DFT-HSE06 predicts that orthorhombic IrGe [Pnma] has a formation enthalpy of -0.45 eV per atom. Experimentally, it has a formation enthalpy of -66.21 kJ/mol (direct synthesis calorimetry).
DFT (LDA) predicts that tetragonal YScAu₂Cd₂ [P4/mmm] (superlattice with 1/1 periodicity) (remark: doubtful: it includes the strain energy of another functional's geometry) has a formation enthalpy of -0.56 eV per atom.
DFT-PBEsol gives tetragonal TiNbAl₂ [P4/mmm] (superlattice with 1/1 periodicity) a formation enthalpy of -0.36 eV per atom.
DFT-PBEsol predicts that monoclinic CdHgMg₄S₂Te₃Se [Cm] (superlattice with 1/1 periodicity) has a formation enthalpy of -0.81 eV per atom.
optPBE-vdW gives BaNiPdGa [P2/m] (1 + 1 superlattice) (remark: doubtful: it includes the strain energy of another functional's geometry) a formation enthalpy of -0.50 eV per atom.
MACE-MPA-0 (machine-learned potential) gives CrTi2HfN4 [Cm] a formation enthalpy of -1.42 eV per atom.
DFT (LDA) predicts that ZrTiPt2Si4 [C2/m] (2 + 2 superlattice) (remark: doubtful: it includes the strain energy of another functional's geometry) has a formation enthalpy of -0.78 eV per atom.
DFT-PBEsol predicts that tetragonal Fe₂PtPdSiGe [P4mm] (superlattice with 2/2 periodicity) has a formation enthalpy of -0.39 eV per atom.
RPA@PBEsol predicts that cubic FeCo₂Ga [Fm-3m] (remark: doubtful: it includes the strain energy of another functional's geometry) has a formation enthalpy of -0.25 eV per atom. In experiments on FeCo2Ga (Fm-3m), the formation enthalpy is -103.2 kJ/mol (powder, 298 K, high-temperature direct synthesis calorimetry).
rVV10 gives tetragonal ZrNb₂Cd [P4₂/mmc] (remark: doubtful: it includes the strain energy of another functional's geometry) a formation enthalpy of 0.15 eV per atom.
DFT-PBEsol predicts that Ti2Pd2SiGe [P21/m] (2 + 2 superlattice) has a formation enthalpy of -0.86 eV per atom.
DFT-HSE06 gives orthorhombic LiBaCaCuO₄ [Pmmm] (superlattice with 1/1 periodicity) a formation enthalpy of -1.91 eV per atom.
RPA@r²SCAN predicts that rhombohedral ZnInAsSe [R3m] has a formation enthalpy of -0.55 eV per atom.
DFT-r2SCAN predicts that rock-salt HfN [Fm-3m] has a formation enthalpy of -1.88 eV per atom. Measurements on it find a formation enthalpy of -374 kJ/mol (298 K).
DFT-r2SCAN predicts that CdPbZr6 [P4/mmm] (1 + 1 superlattice) has a formation enthalpy of -0.15 eV per atom.
DFT-PBEsol predicts that InGaV2O8 [P2] (1 + 1 superlattice) has a formation enthalpy of -2.12 eV per atom.
DFT-r2SCAN predicts that tetragonal SrY₂H₈ [P4/mmm] has a formation enthalpy of -0.50 eV per atom.
RPA@PBEsol gives tetragonal Co₃Ga [I4/mmm] (remark: doubtful: it includes the strain energy of another functional's geometry) a formation enthalpy of -0.09 eV per atom.
vdW-DF3-opt2 gives Sc2AsBi [R-3m] (remark: doubtful: it includes the strain energy of another functional's geometry) a formation enthalpy of -1.07 eV per atom.
DFT (LDA) predicts that tetragonal CuAgAlFeS₄ [I-4] (superlattice with 1/1 periodicity) (remark: not the ground state; doubtful: it includes the strain energy of another functional's geometry) has a formation enthalpy of -0.56 eV per atom.
MACE-MPA-0 (machine-learned potential) gives tetragonal Y₄Ru₂Zn₂BC [P4/mmm] (superlattice with 1/1 periodicity) a formation enthalpy of -0.34 eV per atom.
PET-OMat-S (machine-learned potential) gives orthorhombic Sc₃Ru₂Co [Cmmm] a formation enthalpy of -0.46 eV per atom.
DFT-PBEsol gives orthorhombic RuNiPt₄ [Amm2] a formation enthalpy of 0.05 eV per atom.
vdW-DF3-opt1 predicts that InSe [Pnnm] (remark: doubtful: it relaxed to a cell whose proportions differ from the given one's by over 8%) has a formation enthalpy of -0.50 eV per atom. Experimentally, InSe (R3m) has a formation enthalpy of -118 kJ/mol (powder, 298 K, standard enthalpy from Barin's thermochemical tables).
AM05 gives Sr2Ni2Cu2SiGe [P3m1] (2 + 2 superlattice) (remark: doubtful: it includes the strain energy of another functional's geometry) a formation enthalpy of -0.35 eV per atom.
DFT-PBEsol predicts that MgCu2SnTe4 [P-42m] has a formation enthalpy of -0.26 eV per atom.
DFT-PBEsol gives orthorhombic In₃Ga₃P₄As₂ [C222] (superlattice with 2/2 periodicity) a formation enthalpy of -0.26 eV per atom.
DFT-PBEsol predicts that Y2SnGe [C2/m] (4 + 4 superlattice) has a formation enthalpy of -0.90 eV per atom.
DFT-r2SCAN predicts that orthorhombic ordered TaMo₁.₅W₁.₅ [Pmmn] (superlattice with 2/2 periodicity) has a formation enthalpy of -0.10 eV per atom.
SevenNet-0 (machine-learned potential) predicts that cubic HfFeZn₄ [F-43m] has a formation enthalpy of -0.04 eV per atom.
DFT-HSE06 predicts that ε-Cu₃Sn [Pmmn] (remark: doubtful: it includes the strain energy of another functional's geometry) has a formation enthalpy of -0.05 eV per atom. Measurements on Cu3Sn (Pmmn) find a formation enthalpy of -32.8 kJ/mol (orthorhombic Cu3Ti type).
PET-OMat-S (machine-learned potential) gives trigonal ordered IrSn₀.₅Ge₀.₅ [P-3m1] (superlattice with 4/4 periodicity) a formation enthalpy of -0.21 eV per atom.